DFT-LDA run on MnNiAl2 (P4/mmm) finished: net moment = 0.51 μB/atom; vs measured: Ni0.5Mn0.5Al (alloy, Pm-3m): saturation moment per atom 0.385 μB (4 K, vibrating sample magnetometry)